Calculated properties

Within r2SCAN+DMFT at 600 K, paramagnetic, lithium ruthenate in P2_1/m (double counting: following, bands: r2scan, kelvin: 600) is found to have a gap of the paramagnet by DMFT of 0.0 eV, a paramagnet's largest lasting local moment along one axis by DMFT of 0.58 μB and a largest instantaneous local moment along one axis by DMFT of 1.59 μB. As measured, Li2RuO3 (monoclinic dimerized honeycomb (valence bond crystal), P21/m) has a band gap of 0.11 eV (single crystal, 300 K, infrared reflectance with Tauc-Lorentz fit).
Fe3O4 in Cmcm was studied in PBEsol+DMFT at 600 K, paramagnetic (remark: probably too wide), where its gap of the paramagnet by DMFT equals 3.9 eV.
PdCr2O6 in P4_2/mnm (double counting: following, bands: pbesol, kelvin: 600) was studied in PBEsol+DMFT at 600 K, paramagnetic, where its gap of the paramagnet by DMFT equals 0.0 eV, its paramagnet's largest lasting local moment along one axis by DMFT equals 1.92 μB and its largest instantaneous local moment along one axis by DMFT equals 2.36 μB.
BaV4O9 in P4/n (double counting: following, bands: r2scan, kelvin: 600) was studied in r2SCAN+DMFT at 600 K, paramagnetic, where its gap of the paramagnet by DMFT equals 1.66 eV, its paramagnet's largest lasting local moment along one axis by DMFT equals 1.01 μB and its largest instantaneous local moment along one axis by DMFT equals 1.59 μB.